First-principles data

When the (112̄0) facet of trigonal AsO₆PbSb [P312, trigonal] (d_slab = 10.3 Å) is calculated with DFT-LDA (remark: doubtful: it includes the strain energy of another functional's geometry), the surface energy is 1.06 J/m2.
When substitutional phosphorus on the sulfur site (site 4 of 4) in trigonal S₄SnZr [P3m1, trigonal] (1/16 substitution) is calculated with DFT-LDA (remark: doubtful: the moment doesn't fit the electron count, so bands are partly filled on this k-mesh), the theoretical widest gap near the Fermi level is 0.424 eV and the theoretical gap between filled and empty levels is 0.000 eV.
When triclinic GeN₄O₂Si₂Ti [P1, triclinic] is calculated with DFT (PBE), the electron effective mass is 2.00 m_e.
We ran PBE+D3(BJ) on a sheet of 1T-PtSe2 [P-3m1] (1 layer) and found that its cleavage energy is 0.66 J/m2.
When the (100) facet of orthorhombic AsGa₃P₂ [Imm2, orthorhombic] (d_slab = 5.8 Å) is calculated with HSE06@PBE, the ionization potential is 5.66 eV.
When GaAl2InO6 [Pm] is calculated with DFT (PBEsol), the electron effective mass is 0.27 m_e.
We ran r2SCAN+rVV10 on a neutral B interstitial in W3Mo2N5 [Cm] (30-atom cell, from the pure elements) and found that its formation energy is 2.68 eV.
We ran DFT (PBE) on a (0001)-oriented film of Tc (thickness ≈ 9 Å, Fe substituted for the outermost Tc) and found that its mean distance to the nearest neighbour is 2.640 Å, its height between the outermost atoms is 6.361 Å and its distance from a replaced site to the nearest atom of the rest of the film is 2.667 Å.
We ran rev-vdW-DF2 on rhombohedral B₆HfY₂ [R3̄m, rhombohedral] and found that its formation energy is -0.74 eV/atom.
We ran DFT (PBEsol) on the (010) facet of monoclinic InSn [C2/m, monoclinic] (d_slab = 9.9 Å) and found that its theoretical band gap is 0.00 eV. Experiment gives bulk InSn (phase not stated) a band gap of 0 eV (a metal, no gap).
When a sheet of epsilon-InSe [P-6m2] (2 layers) is calculated with DFT-LDA, the ionization potential is 5.71 eV.
We ran rSCAN on B₂SiV₅ T2 phase and found that its density of states within about 0.4 eV of the Fermi level is 0.391 states/eV per atom.
When the (112̄0) facet of hexagonal Al₂P₃Sc [P6̄m2, hexagonal] (d_slab = 7.2 Å) is calculated with PET-OMAD-S (machine-learned potential), the surface energy is 1.03 J/m2.
We ran revPBE on a neutral vacancy on the sulfur sublattice in tetragonal SZn [P4₂/mnm, tetragonal] (S-rich environment, 32 atoms per supercell) (remark: doubtful: it includes the strain energy of another functional's geometry) and found that its formation energy is 3.13 eV.
When tetragonal Ge₄Sn [I4̄m2, tetragonal] is calculated with AM05, the density of states within about 0.4 eV of the Fermi level is 0.078 states/eV per atom.
When the (010) surface of In2Ga2AlP5 [Cm] (7.9 Å film) is calculated with DFT (PBEsol), the mean distance to the nearest neighbour is 2.373 Å, the distance between the film's outermost nuclei is 6.647 Å and the shortest distance between two atoms is 2.315 Å.
When the (100) facet of orthorhombic TaW [Cmmm, orthorhombic] (d_slab = 6.5 Å) is calculated with vdW-DF, the density of states within about 0.2 eV of the Fermi level is 1.579 states/eV per atom.
When the (110) facet of fergusonite NbO₄Y [C2/c, monoclinic] (d_slab = 4.8 Å) is calculated with HSE06@PBE, the theoretical smallest direct gap is 5.860 eV. In experiments on bulk NbO4Y (monoclinic fergusonite, C2/c), the band gap is 4.55 eV (powder, UV-vis diffuse reflectance).
We ran WC on In3AlSb3P [Pmm2] and found that its density of states within about 0.4 eV of the Fermi level is 0.053 states/eV per atom.
We ran DFT (PBE) on the (112̄0) facet of rhombohedral Cs₂O [R3̄m, rhombohedral] (d_slab = 6.4 Å) and found that its surface energy is 0.16 J/m2.
We ran DFT-LDA on substitutional phosphorus on the oxygen site (site 1 of 6) in monoclinic Al₃GaO₆ [Cm, monoclinic] (1/18 substitution) (remark: doubtful: it includes the strain energy of another functional's geometry) and found that its substitution energy is 7.37 eV.
We ran DFT (PBEsol) on the (100) facet of monoclinic NbSi₄W [C2/m, monoclinic] (d_slab = 8.0 Å) and found that its mean distance to the nearest neighbour is 2.550 Å, its distance between the film's outermost nuclei is 6.386 Å and its shortest distance between two atoms is 2.526 Å.
When substitutional cesium on the barium site in hexagonal BaGeHSc [P6̄m2, hexagonal] (1/8 substitution) is calculated with DFT (r2SCAN), the substitution energy is 2.23 eV.
We ran PET-MAD-S 1.6 (machine-learned potential) on monoclinic Al₃As₂InN₂ [Pm, monoclinic] and found that its shear modulus (Hill average) is 48.60 GPa, its Young's modulus (Hill average) is 124.5 GPa, its highest zone-centre vibration of the computed cell is 678.4 cm⁻¹, its Poisson's ratio (Hill average) is 0.281, its longitudinal speed of sound in a polycrystal is 5.963 km/s and its transverse speed of sound in a polycrystal is 3.291 km/s.
We ran DFT-LDA on S substituting for N in a sheet of BN (1 in 16) (remark: doubtful) and found that its electron affinity is 2.92 eV.
When the (100) facet of O₂Ti(B) [C2/m, monoclinic] (d_slab = 11.7 Å) is calculated with hybrid DFT (HSE06), the electron affinity is 4.23 eV. Experimentally, TiO2 (rutile, P42/mnm) has an electron affinity of 3.9 eV (approximate).
We ran DFT (PBE) on rhombohedral Pb₂SSe [R3̄m, rhombohedral] and found that its volume is 28.5 Å³/atom.
We ran DFT (PBE) on orthorhombic GeO₄Sn [Cmmm, orthorhombic] and found that its theoretical smallest direct gap is 0.669 eV.
We ran PBE+D3(BJ) on a free-standing 2D crystal of monoclinic Mo₃Te₈Ti [Pm, monoclinic] (2-layer stack) and found that its mean distance to the nearest neighbour is 2.730 Å, its height between the outermost atoms is 23.73 Å and its mean spacing of the layers is 13.10 Å.
When a neutral Ti vacancy in ZrTiSi2 [Pmn21] (32-atom cell, from the pure elements) is calculated with DFT (PBE), the formation energy is 3.18 eV.
When the (112̄0) facet of trigonal BrClLi₂ [P3m1, trigonal] (d_slab = 12.0 Å) is calculated with hybrid DFT (HSE06), the electron affinity is 1.58 eV.
We ran PBE+D3(BJ) on a sheet of LiC12 [P6/mmm] (1 layer) and found that its work function is 3.31 eV.